## V₂WMoS₈ [P3m1, No. 156], neutral native vanadium interstitial, 36-atom host supercell, chemical potentials taken from the elemental phases
rVV10 results
formation energy: -0.6 eV

## WC-type ZrSe (11-20) surface [P-6m2, No. 187], 5.3 Å thick
PET-OMat-S (machine-learned potential) results
surface energy: 1.0 J/m²

## Pb₂FeNbO₆ [I4/mmm, No. 139], thallium-on-lead substitution, substitution level 1/6
DFT-PBEsol results
remark: not the ground state
lattice constant a: 5.611 Å
lattice constant c: 7.922 Å
mean distance from the doped site to its 12 nearest neighbours: 2.873 Å
change in volume per atom: -1.145 %

## Au₃ZnSn₃ (11-20) surface [R-3, No. 148], 7.9 Å thick
DFT-PBEsol results
surface energy: 0.6 J/m²

## Li₄BaAs₂ (10-11) surface [R-3m, No. 166], 11.4 Å thick
HISS results
electron affinity: 1.6 eV

## ZrTiMoIr [F-43m, No. 216], hafnium-on-titanium substitution, substitution level 1/8
r²SCAN+rVV10 results
substitution energy: 0.0 eV

## Cs₂CaCdI₆, slab cut parallel to the (10-10) plane, ≈7 Å thick, I → Cl substitution at the outermost I sites
DFT-HSE06 results
calculated smallest direct gap: 3.979 eV

## Ba₈Au₂P (100) surface [C2/m, No. 12], 19.9 Å thick
DFT-r2SCAN results
remark: doubtful: it includes the strain energy of another functional's geometry
surface energy: 0.2 J/m²

## vacancy-ordered double perovskite Rb2TeI6 [P4/mnc], neutral I-on-Te antisite, 36-atom cell, from the pure elements
DFT (LDA) results
remark: doubtful: it includes the strain energy of another functional's geometry
formation energy: 1.4 eV

## CsRbHgF₆ [P3m1, No. 156], neutral interstitial hydrogen, 27-atom host supercell, chemical potentials taken from the elemental phases
DFT-HSE06 results
remark: doubtful: it includes the strain energy of another functional's geometry
formation energy: -5.0 eV

## Au₆Ag₂In [C2/m, No. 12]
SevenNet-l3i5 (machine-learned potential) results
formation energy: -0.1 eV per atom

## Sc₅Co₄Ga (110) surface [P4/mmm, No. 123], 4.4 Å thick
DFT-HSE06 results
density of states within about 0.2 eV of the Fermi level: 0.424 states/eV per atom
spin polarisation near the Fermi level: -28.97 %
largest spin moment on one atom: 1.769 μB

## SnSiGe2 [P-4m2], P substituting for Ge (next to 4 Si), 1 in 16
DFT-PBEsol results
remark: doubtful
substitution energy: 0.2 eV

## Mg2YPd [Cmcm], (001) surface, 8.2 Å film
DFT-r2SCAN results
density of states within about 0.2 eV of the Fermi level: 0.610 states/eV per atom

## TiTa (100) surface [Cmmm, No. 65], 9.3 Å thick
HSE12 results
calculated band gap: 0.0 eV

## Fe₂Co₃ [I4/mmm, No. 139], neutral iron antisite on the cobalt site (8-fold site), 25-atom supercell
PBEsol+DMFT results
largest lasting moment of a d shell in the paramagnet: 2.236 μB
largest instantaneous moment of a d shell: 2.575 μB

## AlGaBi₂S₄ [C2/m, No. 12]
MACE-MPA-0 (machine-learned potential) results
formation energy: -0.6 eV per atom

## HfCoPdIn [F-43m, No. 216], nickel-on-palladium substitution, substitution level 1/8
DFT-PBEsol results
density of states within about 0.4 eV of the Fermi level: 0.750 states/eV per atom
largest spin moment on one atom: 0.853 μB

## InGa₂Al₂P₅ (010) surface [Cm, No. 8], 3.9 Å thick
HISS results
calculated smallest direct gap: 3.223 eV

## TaNb6C2N5 [P-6m2]
MGGAC results
density of states within about 0.4 eV of the Fermi level: 0.366 states/eV per atom

## PtAgCu₅Al (11-20) surface [R3m, No. 160], 10.4 Å thick
EAM (force field) results
surface energy: 1.5 J/m²

## In₄N₃As (11-20) surface [P3m1, No. 156], 3.7 Å thick
PBEsol+D3(BJ) results
ionization energy: 5.3 eV

## SrCaAu2Zn2 [P-3m1], (11-20) surface, 4.5 Å film
DFT-r2SCAN results
mean distance to the nearest neighbour: 2.717 Å
distance between the film's outermost nuclei: 2.965 Å
shortest distance between two atoms: 2.569 Å

## Pd₂AuBi, slab cut parallel to the (110) plane, ≈9 Å thick, Au → Cu substitution at the outermost Au sites
DFT (LDA) results
remark: doubtful
density of states within about 0.2 eV of the Fermi level: 0.481 states/eV per atom

## Ta₅TiWCo₅ [Cm, No. 8]
MACE-MPA-0 (machine-learned potential) results
remark: not the ground state; doubtful: it relaxed to a cell whose proportions differ from the given one's by over 8%
shear modulus (Hill average): 55.72 GPa
Young's modulus (Hill average): 154.0 GPa
highest zone-centre vibration of the computed cell: 239.2 cm⁻¹
energy of mixing from Ti6WCo5 and Ta6WCo5 in the Immm structure: -21.30 meV/atom
Poisson's ratio (Hill average): 0.382
longitudinal speed of sound in a polycrystal: 4.629 km/s

## Ca₂MgS₃ (11-20) surface [P-3m1, No. 164], 9.7 Å thick
MS0 results
remark: doubtful: it includes the strain energy of another functional's geometry
surface energy: 0.9 J/m²

## Pt3Ag5 [P4/mmm], neutral Pt vacancy (next to 4 Ag and 8 Pt), 32-atom cell, Pt-rich
DFT-r2SCAN results
remark: doubtful
formation energy: 0.8 eV

## Ag₂Cu₇ (11-20) surface [R-3, No. 148], 6.8 Å thick
DFT (LDA) results
remark: doubtful: it includes the strain energy of another functional's geometry
surface energy: 1.7 J/m²

## Cd2ZnSeTe2 [Cmc21]
DFT-r2SCAN results
electron effective mass: 0.10 electron masses

## Sr₂CaPd₄Sb₃ [P-4m2, No. 115]
r²SCAN+SOC results
density of states within about 0.4 eV of the Fermi level: 0.425 states/eV per atom

## Hf₂S₃Te [C2/m, No. 12], isolated sheet, 4-layer slab
rev-vdW-DF2 results
electron affinity: 5.1 eV

## Heusler ScPd₂Sn (110) surface [Fm-3m, No. 225], 11.5 Å thick
optB88-vdW results
calculated band gap: 0.0 eV
lab value: bulk ScPd2Sn (Fm-3m): band gap 0 eV (a metal, no gap)